Simulation summary

Task: estimate the SevenNet-l3i5 (machine-learned potential) result for Cs3NaSe4 (Immm).
Answer: bulk modulus B$_{0}$ 11 GPa

Task: estimate the SOGGA result for rhombohedral Ca$_{6}$Eu (R$\bar{3}$).
Answer: average DOS within approximately ±0.2 eV of the Fermi level 1.433 states/eV per atom, spin polarization near the Fermi level 12.87 % and largest local spin magnetic moment μ$_{spin}$ 6.691 μ_B

Q: What does rVV10 give for C12H16Cl2AgN4O8 (P-1)?
A: The formation enthalpy is -0.14 eV atom⁻¹.

Q: What does hybrid DFT (HSE06) give for triclinic copper cadmium germanium sulfide (P1)?
A: The calculated density is 4.541 g/cm3, the ⟨d$_{NN}$⟩ is 2.289 angstrom, the lattice constant a is 6.617 angstrom, the b-axis lattice constant is 6.618 angstrom and the length of lattice vector c is 7.748 angstrom.
In the lab, Cu2CdGeS4 (orthorhombic, Pmn21) shows a density of 4.6067 g/cm³ (from X-ray cell).

Task: estimate the MACE-MPA-0 (machine-learned potential) result for rhombohedral SbN$_{3}$ (R3).
Answer: bulk modulus B$_{0}$ 81 GPa

Task: estimate the RS-DDH result for monoclinic VAg$_{2}$PO$_{6}$ (C2/m) (+1% biaxial strain in the (100) plane).
Answer: theoretical min. direct gap 3.859 eV

Q: What does B3PW91 give for Y2CuAgSe4 (Pm)?
A: The theoretical VBM–CBM gap is 2.56 eV.

Task: estimate the hybrid DFT (HSE06) result for monoclinic CdAg$_{2}$GeSe$_{3}$Te (Cm) (+1% uniaxial strain along [100], other dimensions held).
Answer: ⟨d$_{NN}$⟩ 2.522 angstrom, shortest bond length from Ag to its first coordination sphere 2.660 angstrom and first-shell Ag bond distance (max.) 2.784 angstrom

Task: estimate the optB88-vdW result for MnSn2 (I4/mcm) (+2.4% biaxial strain in the (110) plane, other dimensions held).
Answer: average DOS within approximately ±0.2 eV of the Fermi level 0.837 states/eV per atom, spin polarization near the Fermi level -29.22 % and largest local spin magnetic moment μ$_{spin}$ 2.942 μ_B
As measured, unstrained MnSn2 (CuAl2 (C16) type, I4/mcm) has an ordered moment of 2.36 μB (for Mn, 77 K, neutron diffraction).

Q: What does WC give for monoclinic FeCaOSe (P2$_{1}$)?
A: The largest local spin magnetic moment μ$_{spin}$ is 3.334 μ_B.
In experiments on FeCaOSe (Cmc21), the ordered moment is 3.52 μB (for Fe, 5 K, powder neutron diffraction).

Task: estimate the DD-RSH-CAM result for orthorhombic HfCs$_{2}$O$_{3}$ (Cmcm).
Answer: theoretical min. direct gap 6.992 eV

Task: estimate the MACE-MPA-0 (machine-learned potential) result for trigonal Y$_{2}$SrS$_{3}$ (P$\bar{3}$m1) (P3m1 order with 17% unlike pairs) (remark: doubtful: a label or description may not fit the structure that was computed).
Answer: relative energy taking the P$\bar{3}$m1 atomic ordering with 33% unlike-species pairs as zero 9.665 meV per atom

Q: What does GAM give for GeSi5 (R32)?
A: The formation enthalpy is 0.03 eV atom⁻¹.

Task: estimate the r²SCAN+D3(BJ) result for trigonal ZnCd$_{5}$S$_{3}$Se$_{3}$ (P3m1).
Answer: formation enthalpy -0.76 eV atom⁻¹

Task: estimate the hybrid DFT (HSE06) result for rhombohedral In$_{2}$YRbBr$_{6}$ (R3) (+1.6% biaxial strain in the (10-10) plane, other dimensions held).
Answer: theoretical min. direct gap 4.333 eV

Task: estimate the DFT (r2SCAN) result for monoclinic BiLaRb$_{2}$S$_{4}$ (P2/m) (at 1 GPa).
Answer: bulk modulus B$_{0}$ 46 GPa

Q: What does DFT (r2SCAN) give for hexagonal SiGe (P$\bar{6}$m2) (+1.5% biaxial strain in the (10-10) plane, other dimensions held)?
A: The hole eff. mass (directional harmonic avg.) is 0.176 m0, the strain energy E$_{s}$ is 5.983 meV per atom and the mean in-plane stress σ$_{∥}$ (positive = tensile) is 3.032 GPa.

Task: estimate the DFT (r2SCAN) result for Cu4TiPbS4Se2 (Cm).
Answer: formation enthalpy -0.57 eV atom⁻¹

Q: What does DFT (PBEsol) give for trigonal dimolybdenum boride (P$\bar{3}$1m) (remark: without LO-TO splitting)?
A: The maximum zone-center phonon frequency (no LO-TO splitting) is 718 cm⁻¹.

Q: What does rev-vdW-DF2 give for Ti3Se4Te2 (P-6m2)?
A: The volume is 24.0 Å^3/atom.

Task: estimate the DFT (PBEsol) result for trigonal Cu$_{7}$Ni$_{5}$ (P3m1) (at 4.5 GPa).
Answer: lattice constant a 2.465 angstrom, length of lattice vector c 24.32 angstrom, calculated density 9.579 g/cm3, ⟨d$_{NN}$⟩ 2.451 angstrom, shortest bond length from Ni to its first coordination sphere 2.422 angstrom and first-shell Ni bond distance (max.) 2.478 angstrom

Task: estimate the DFT (PBEsol) result for rhombohedral Ga$_{7}$As$_{4}$Sb$_{3}$ (R3).
Answer: theoretical VBM–CBM gap 0.15 eV

Task: estimate the MACE-MPA-0+D3(BJ) (machine-learned potential) result for monoclinic La$_{3}$AsOS$_{2}$ (C2/m).
Answer: volume 24.4 Å^3/atom

Task: estimate the hybrid DFT (HSE06) result for Li5PS (P4/mmm).
Answer: CBM effective mass 0.47 m0